Computed values

At the PET-OMat-S (machine-learned potential) level, hafnium titanate in I4₁/amd, no. 141 shows a cell volume per atom of 12 Å³/atom.
When CaBi2 (Cmcm) is measured, the volume is 30.82 Å³/atom (diffraction). At the PBEsol level, CaBi₂ in Cmcm, no. 63 shows a cell volume per atom of 30 Å³/atom.